Calculated properties

As measured, GaSe (phase not stated) has an electron mass of 0.17 m_e (in the basal plane, direct-gap conduction band minimum). According to r²SCAN+D3(BJ), delta-GaSe has an effective mass of electrons of 0.14 mₑ.
When ZrGeTe4 (Cmc21) is measured, the optical gap is 0.5 eV (roughly, an indirect gap, at room temperature, from a Tauc plot, on bulk flakes). According to HSE06@PBE, the ZrGeTe₄(110) surface (Cmc2₁) (11.5 Å film) has a calculated bandgap of 0.91 eV.
According to DFT (PBEsol), a (100)-oriented slab of TiSi (about 11 Å thick, with Hf for the outermost Ti) has an average nearest-neighbor distance of 2.648 angstrom, a thickness t measured between outermost atomic centres of 9.386 angstrom and a distance from a substituted site to the nearest host atom in the film of 2.718 angstrom.
According to r²SCAN+SOC, bismuth on the molybdenum site (site 1 of 2) in MoN (P6₃/mmc) (1 in 16) has a DOS near EF (about ±0.4 eV) of 0.385 states/eV per atom.
According to DFT (PBE), Ni₂B (I4/mcm) has a DOS near EF (about ±0.4 eV) of 0.638 states/eV per atom.
At the DFT (PBE) level, Pt₂Si₃ (P6₃/mmc) shows an average volume per atom of 16.2 A^3/atom.
According to DFT (PBEsol), the (11-20) surface of CdGeN2 (P3m1) (9.8 Å film) has an electron affinity (EA) of 4.88 eV.
According to DFT (PBEsol), a 2D sheet of ordered Ge₂PBr₀.₅Cl₀.₅ (remark: doubtful) has an electron affinity (EA) of 4.24 eV.